Calculated properties

## YScIn2N4 [I4/mmm]
SevenNet-l3i5 (machine-learned potential) results
elastic constant C44: 86.96 GPa

## In$_5$PBiSb$_3$ [R3m]
PET-MAD-S 1.6 (machine-learned potential) results
elastic constant C44: 19.17 GPa

## CdSnSTe [P4/mmm]
PET-OMat-S (machine-learned potential) results
elastic constant C44: 16.46 GPa
Poisson's ratio (Hill average): 0.292
longitudinal speed of sound in a polycrystal: 3.634 km/s
transverse speed of sound in a polycrystal: 1.970 km/s
elastic Debye temperature: 217.5 K

## LiInPtSn [F-43m]
DFT (PBEsol) results
elastic constant C44: 36.19 GPa
Poisson's ratio (Hill average): 0.394
longitudinal speed of sound in a polycrystal: 3.525 km/s
transverse speed of sound in a polycrystal: 1.476 km/s
elastic Debye temperature: 190.3 K

## Pb$_2$CGe [P$\bar{4}$m2]
DFT-LDA results
elastic constant C44: 25.54 GPa
shear modulus (Hill average): 30.57 GPa
Young's modulus (Hill average): 79.58 GPa
Poisson's ratio (Hill average): 0.302
longitudinal speed of sound in a polycrystal: 3.443 km/s
transverse speed of sound in a polycrystal: 1.835 km/s

## Ge3SSeTe [P3m1]
PET-MAD-S 1.6 (machine-learned potential) results
remark: doubtful: it relaxed to a cell whose proportions differ from the given one's by over 8%
elastic constant C44: 31.87 GPa
Poisson's ratio (Hill average): 0.221
longitudinal speed of sound in a polycrystal: 3.435 km/s
transverse speed of sound in a polycrystal: 2.057 km/s
elastic Debye temperature: 234.2 K

## HfNb$_2$CN$_2$ [P$\bar{3}$m1]
MACE-MPA-0 (machine-learned potential) results
elastic constant C44: 151.6 GPa
Poisson's ratio (Hill average): 0.302
longitudinal speed of sound in a polycrystal: 6.614 km/s
transverse speed of sound in a polycrystal: 3.521 km/s
elastic Debye temperature: 520.9 K

## ordered Rb$_{0.5}$Li$_{0.5}$Au [P4/mmm]
PET-MAD-S 1.6 (machine-learned potential) results
elastic constant C44: 13.54 GPa
Poisson's ratio (Hill average): 0.317

## ScPb$_2$AsO$_6$ [P4/mmm]
MACE-MPA-0 (machine-learned potential) results
elastic constant C44: 53.38 GPa
Poisson's ratio (Hill average): 0.292
longitudinal speed of sound in a polycrystal: 5.288 km/s
transverse speed of sound in a polycrystal: 2.864 km/s
elastic Debye temperature: 403.9 K

## YSc$_2$InN$_4$ [I$\bar{4}$m2]
PET-OMat-S (machine-learned potential) results
elastic constant C44: 124.9 GPa
Poisson's ratio (Hill average): 0.225
longitudinal speed of sound in a polycrystal: 7.461 km/s
transverse speed of sound in a polycrystal: 4.445 km/s
elastic Debye temperature: 626.9 K

## Al3PAs2 [P3m1], on the lattice of Ga3PAs2
PET-OMat-S (machine-learned potential) results
elastic constant C44: 36.83 GPa
Poisson's ratio (Hill average): 0.249
longitudinal speed of sound in a polycrystal: 6.268 km/s
transverse speed of sound in a polycrystal: 3.621 km/s
elastic Debye temperature: 422.0 K

## CoNi2AgAl4 [P4/mmm]
PET-OMat-S (machine-learned potential) results
elastic constant C44: 96.76 GPa

## MgHg$_3$S$_2$Te$_2$ [P3m1]
DFT (PBE) results
remark: doubtful
elastic constant C44: 11.53 GPa
Poisson's ratio (Hill average): 0.364
longitudinal speed of sound in a polycrystal: 2.976 km/s
transverse speed of sound in a polycrystal: 1.375 km/s
elastic Debye temperature: 147.3 K

## face-centered cubic Ru
DFT (r2SCAN) results
elastic constant C44: 255.6 GPa
Poisson's ratio (Hill average): 0.257
longitudinal speed of sound in a polycrystal: 6.915 km/s
transverse speed of sound in a polycrystal: 3.953 km/s
elastic Debye temperature: 547.6 K
expt.: Ru (hcp, P63/mmc): Poisson's ratio = 0.25 (298 K, annealed), longitudinal speed of sound = 6534 m/s, transverse speed of sound = 3740 m/s; Ru (hexagonal, P63/mmc): Debye temperature = 600 K

## Cd$_3$HgSe$_2$Te$_2$ [P3m1]
SevenNet-l3i5+D3(BJ) (machine-learned potential) results
elastic constant C44: 9.46 GPa
Poisson's ratio (Hill average): 0.389
longitudinal speed of sound in a polycrystal: 2.979 km/s
transverse speed of sound in a polycrystal: 1.272 km/s
elastic Debye temperature: 135.0 K

## K2Sn2CS [P3m1]
PET-MAD-S 1.6 (machine-learned potential) results
elastic constant C44: 8.70 GPa

## In$_2$GaAs$_3$ [I$\bar{4}$m2]
DFT (r2SCAN) results
remark: doubtful: the result may have an error that comes from the set-up or the analysis
elastic constant C44: -30.08 GPa

## TiNbCu$_4$Al$_2$ [P4/mmm]
PET-OMat-S (machine-learned potential) results
elastic constant C44: 83.31 GPa

## Ca2MoFeSi2 [P-4m2]
SevenNet-0 (machine-learned potential) results
elastic constant C44: 30.75 GPa
Poisson's ratio (Hill average): 0.239
longitudinal speed of sound in a polycrystal: 4.522 km/s
transverse speed of sound in a polycrystal: 2.647 km/s
elastic Debye temperature: 318.8 K

## TaW$_3$Si$_8$ [I4/mmm]
MACE-MPA-0 (machine-learned potential) results
elastic constant C44: 174.6 GPa
Poisson's ratio (Hill average): 0.236
longitudinal speed of sound in a polycrystal: 7.427 km/s
transverse speed of sound in a polycrystal: 4.365 km/s
elastic Debye temperature: 602.5 K

## Pt
DFT (PBE) results
elastic constant C44: 69.83 GPa
Poisson's ratio (Hill average): 0.391
longitudinal speed of sound in a polycrystal: 3.994 km/s
transverse speed of sound in a polycrystal: 1.689 km/s
elastic Debye temperature: 227.2 K
expt.: C44 = 76.5 GPa (fcc), Poisson's ratio = 0.39 (298 K), longitudinal speed of sound = 4.131 km/s (298 K, quasi-isotropic), transverse speed of sound = 1730 m/s (293 K), Debye temperature = 230 K (fcc)

## Bi$_5$SbSe$_2$Te$_7$ [P3m1]
rVV10 results
elastic constant C44: 25.30 GPa
Poisson's ratio (Hill average): 0.262

## Fe3PtNi2 [P4/mmm]
PET-OMat-S (machine-learned potential) results
elastic constant C44: 115.8 GPa
Poisson's ratio (Hill average): 0.275
longitudinal speed of sound in a polycrystal: 5.191 km/s
transverse speed of sound in a polycrystal: 2.890 km/s
elastic Debye temperature: 416.1 K

## fcc Ti
AM05 results
elastic constant C44: 67.28 GPa
Poisson's ratio (Hill average): 0.357
longitudinal speed of sound in a polycrystal: 5.956 km/s
transverse speed of sound in a polycrystal: 2.805 km/s
elastic Debye temperature: 366.7 K
expt.: Ti (P63/mmc): longitudinal speed of sound = 6.1 km/s (isotropic); Ti (phase not stated): transverse speed of sound = 3125 m/s, or 3.125 km/s (polycrystal, 293 K, isotropic, unbounded solid), Debye temperature = 420 K (mostly from low-temperature calorimetry); Ti (α (hcp), P63/mmc): Poisson's ratio = 0.33 (293 K)

## InBPSb [R3m], constrained to the InBPAs lattice
PET-OMat-S+D3(BJ) (machine-learned potential) results
elastic constant C44: 24.35 GPa
Poisson's ratio (Hill average): 0.346
longitudinal speed of sound in a polycrystal: 5.357 km/s
transverse speed of sound in a polycrystal: 2.602 km/s
elastic Debye temperature: 324.8 K

## Pb$_2$ZrTiO$_6$ [P4/mmm], starting from the P4/mmm structure
MACE-MPA-0 (machine-learned potential) results
elastic constant C44: 70.61 GPa
Poisson's ratio (Hill average): 0.295
longitudinal speed of sound in a polycrystal: 5.872 km/s
transverse speed of sound in a polycrystal: 3.167 km/s
elastic Debye temperature: 439.9 K

## Al5NP2As2 [R3m]
MACE-MPA-0 (machine-learned potential) results
elastic constant C44: 32.94 GPa
Poisson's ratio (Hill average): 0.388
Vickers hardness (empirical estimate): 3.314 GPa
longitudinal speed of sound in a polycrystal: 6.263 km/s
transverse speed of sound in a polycrystal: 2.678 km/s
elastic Debye temperature: 334.4 K

## ordered Hg$_{0.5}$Zn$_{0.5}$S [R3m]
MACE-MPA-0 (machine-learned potential) results
elastic constant C44: 19.06 GPa
Poisson's ratio (Hill average): 0.332
longitudinal speed of sound in a polycrystal: 3.839 km/s
transverse speed of sound in a polycrystal: 1.924 km/s
elastic Debye temperature: 224.3 K

## wurtzite InP
SevenNet-0 (machine-learned potential) results
elastic constant C44: 28.91 GPa
Poisson's ratio (Hill average): 0.276
Vickers hardness (empirical estimate): 4.505 GPa
longitudinal speed of sound in a polycrystal: 4.583 km/s
transverse speed of sound in a polycrystal: 2.549 km/s
elastic Debye temperature: 283.9 K
expt.: InP (F-43m): Poisson's ratio = 0.36, Knoop hardness = 4.51 GPa, longitudinal speed of sound = 5.13 km/s, Debye temperature = 321 K; InP (zincblende, F-43m): transverse speed of sound = 3.1 km/s (300 K)

## Cd$_5$HgSe$_2$Te$_4$ [P3m1]
DFT (PBE) results
remark: doubtful
elastic constant C44: 10.91 GPa
Poisson's ratio (Hill average): 0.364
longitudinal speed of sound in a polycrystal: 3.005 km/s
transverse speed of sound in a polycrystal: 1.389 km/s
elastic Debye temperature: 143.6 K

## YHf2Zr [P-6m2]
PET-MAD-S 1.6 (machine-learned potential) results
elastic constant C44: 39.21 GPa
Poisson's ratio (Hill average): 0.241
longitudinal speed of sound in a polycrystal: 3.787 km/s
transverse speed of sound in a polycrystal: 2.211 km/s
elastic Debye temperature: 250.9 K

## ordered Sn$_{0.2}$Si$_{0.3}$Ge$_{0.5}$ [R3m]
PET-OMAD-S (machine-learned potential) results
elastic constant C44: 26.73 GPa